Calculated properties

When AlN (aluminium nitride) (pressure: 4.5 GPa) is calculated with PBEsol, the volume is 10.3 Å³ per atom. When AlN (P63mc) at ambient pressure is measured, the volume is 10.43 Å³/atom (diffraction).